At the rSCAN level, the Sc-Cu-Al compound ScCu$_4$Al$_8$ in I4/mmm shows a density of states within about 0.4 eV of the Fermi level of 0.257 states/eV per atom. According to PET-OMat-S (machine-learned potential), Co5AgNi4 in P3m1 has a volume of 11.6 Å³ per atom. According to LDA, Al4HfZrC5 in R3m has a formation energy of -0.44 eV per atom. At the GFN1-xTB (tight binding) level, rock-salt InAs in Fm-3m (-1.6% uniaxial strain along [110]) shows an energy relative to the unstrained cell of -0.374 meV/atom and a uniaxial stress, positive in tension of 0.187 GPa. According to GGA-PBEsol, the niobium nitride NbN in I4$_1$md (remark: doubtful: the gap is so narrow that the bands may be inverted) has a hole mass (harmonic mean over directions) of 0.835 m_e. According to r²SCAN, the potassium bismuth hafnium oxide KBiHf$_2$O$_6$ in Pmm2 (-3% [010] uniaxial strain) has a mean electron effective mass of 0.56 electron masses. At the GFN1-xTB (tight binding) level, Al$_4$NPAs$_2$ in Cm (-3% biaxial strain parallel to (001)) shows an energy relative to the unstrained cell of 12.37 meV/atom and a mean in-plane stress, positive in tension of -3.554 GPa. According to GGA-PBE, the calcium tungsten molybdenum oxide Ca$_2$WMoO$_8$ in C2 (-3.6% uniaxial deformation along [010], cell otherwise fixed) has a hole mass (harmonic mean over directions) of 3.323 m_e, an energy relative to the unstrained cell of 4.949 meV/atom and a uniaxial stress, positive in tension of -2.692 GPa. At the GGA-PBEsol level, the zirconium platinum silicide ZrPtSi in Pnma shows a lowest optical phonon at the zone centre (negative if imaginary) of 79.62 cm⁻¹. Experiment gives Pb2SnSe3 (alloy, Fm-3m) a band gap of 0.1 eV (film, doped, 2 K, infrared Landau-level magneto-spectroscopy). According to optB88-vdW, the lead tin selenide Pb$_2$SnSe$_3$ in Cmcm has a calculated band gap of 0.00 eV. According to GFN1-xTB (tight binding), In$_3$P$_2$As in C222 has a lowest optical phonon at the zone centre (negative if imaginary) of 39.32 cm⁻¹. According to PBE+D3(BJ), NbWS$_2$Te$_2$ in P3m1 (+0.8% [1-100] uniaxial strain) has a volume of 21.4 Å³ per atom. At the HSE06 level, the gallium aluminum antimonide GaAlSb$_2$ in P-4m2 shows a calculated smallest direct gap of 1.432 eV. At the MACE-MPA-0 (machine-learned potential) level, Pt5NiGe2Si in Pm shows a lowest optical phonon at the zone centre (negative if imaginary) of 41.26 cm⁻¹. According to PET-OMat-S (machine-learned potential), the cadmium zinc sulfide Cd$_3$ZnS$_4$ in P-43m (+1% biaxial strain parallel to (001)) (remark: without LO-TO splitting) has a highest zone-center phonon frequency of 279 cm⁻¹. At the vdW-DF level, C15 YIr2 in Fd-3m shows a density of states within about 0.2 eV of the Fermi level of 0.559 states/eV per atom.